[PET-MAD-S 1.6 (machine-learned potential)] Hf3AlC2 MAX phase (P63/mmc), neutral Al vacancy, 36-atom cell, from the pure elements: energy of formation = 2.77 eV
[PBEsol] NdPt (Cmcm): ΔHf = -1.04 eV/atom; vs measured: NdPt (phase not stated): formation enthalpy -208.8 kJ/mol (298 K, high temperature calorimetry)
[PBEsol] As4MgNi6 (P-6m2, hexagonal): ΔHf = -0.35 eV/atom
[LDA] GeNa2PbSe4 (Cm, monoclinic) (remark: doubtful): calculated largest energy gap near the Fermi level = 1.120 eV, calculated energy gap between occupied and unoccupied states = 1.120 eV
[r²SCAN+rVV10] ilmenite-type Cl3MnNa, (10-11) surface plane, t_film = 5.4 Å (remark: doubtful: it includes the strain energy of another functional's geometry): E_surf = 0.35 J/m2
[r2SCAN] BaO3Ti (C222_1, orthorhombic): ΔHf = -3.41 eV/atom; vs measured: BaO3Ti (P4mm): formation enthalpy -1660 kJ/mol (298 K, Barin's thermochemical tables)
[r2SCAN] CoHf5Ru4 (P4/mmm, tetragonal), (110) surface plane, t_film = 4.5 Å: D(E) averaged from about 0.2 eV below to about 0.2 eV above EF = 0.601 states/eV per atom
[OFR2] two-layer pseudowollastonite (CaO3Si), substitutional Sb on the Si site (SbSi) (site 1 of 2), 1-in-6 replacement (remark: doubtful: it includes the strain energy of another functional's geometry): substitution energy = 6.14 eV
[r2SCAN] Nb2Ru3Y (P4/mmm, tetragonal), (110) surface plane, t_film = 4.4 Å: E_surf = 1.86 J/m2
[PET-OMat-S (machine-learned potential)] IrLa6Sn2 (P-62m, hexagonal), (10-10) surface plane, t_film = 22.0 Å: E_surf = 0.65 J/m2
[TASK] CdMgTe4Zn2 (Pm, monoclinic), neutral Zn vacancy defect (VZn) (site 1 of 2), supercell of 32 atoms (remark: doubtful: the moment doesn't fit the electron count, so bands are partly filled on this k-mesh): cell spin magnetic moment = 0.993 Bohr magnetons, highest spin moment of any atom = 0.136 Bohr magnetons
[vdW-DF-C09] Ga3LaMg4 (P4/mmm, tetragonal), neutral Ga vacancy defect (VGa) (8-fold site), supercell of 32 atoms: D(E) averaged from about 0.4 eV below to about 0.4 eV above EF = 0.378 states/eV per atom
[GFN1-xTB (tight binding)] Ge3Si (Pmma, orthorhombic), substitutional As on the Ge site (AsGe) (site 1 of 3), 1-in-24 replacement: calculated energy gap between occupied and unoccupied states = 0.000 eV
[rVV10] B2 RhAl (Pm-3m): D(E) averaged from about 0.4 eV below to about 0.4 eV above EF = 0.357 states/eV per atom
[HSE06] Ag4CoSc5 (P4/mmm, tetragonal), (110) surface plane, t_film = 9.2 Å: calculated Eg = 0.00 eV
[OFR2] Ir2RhAl3 (P4/mmm), neutral Al-on-Ir antisite, 24-atom cell, from the pure elements: energy of formation = 2.46 eV